Simulation summary

crystal  symmetry  system  functional  volume [Å³ per atom]  experiment
tetragonal SrCrF₄  I4/mcm, #140  ferromagnetic configuration  DFT (PBEsol)  14.5  SrCrF4 (I4/mcm): volume 14.64 Å³/atom (diffraction)
tetragonal MgZr₃N₄  I4/mmm, #139  -  N12  11.3  -